Calculated properties

crystal; space group; observed; theory; volume [Å³ per atom]
Bi3K4Se10Sr3; C2/m, No. 12; -; r2SCAN+rVV10; 30.4
LiO4ScSi; Pmn21, No. 31; LiO4ScSi (Pnma): volume 10.70 Å³/atom (diffraction); r2SCAN; 11.3
ordered Cs1.75Na1.25Se; F-43m, No. 216; -; PBE; 63.1
Cl6KMgY; P312, No. 149; -; r2SCAN; 29.5
Be2Ir2Zr; I4/mmm, No. 139; -; r2SCAN; 13.7
Au2Lu2Mn; P4/mbm, No. 127; -; r2SCAN; 21.7
MgCl2 (magnesium chloride); Fm-3m, No. 225; MgCl2 (P-3m1): volume 22.68 Å³/atom (diffraction); vdW-DF-cx; 21.0
HfO2 (hafnium oxide); P42/nmc, No. 137; HfO2 (P21/c): volume 11.53 Å³/atom (diffraction); r2SCAN; 11.1
O6RbW2; Fd-3m, No. 227; -; r2SCAN; 15.2
Cs2H2Pd; I4/mmm, No. 139; -; r2SCAN; 27.0
Ni2OsTa2; I4/mmm, No. 139; -; PBE; 14.4
Li2CuW2O8; P-1; volume 10.64 Å³/atom (diffraction); PBE; 11.3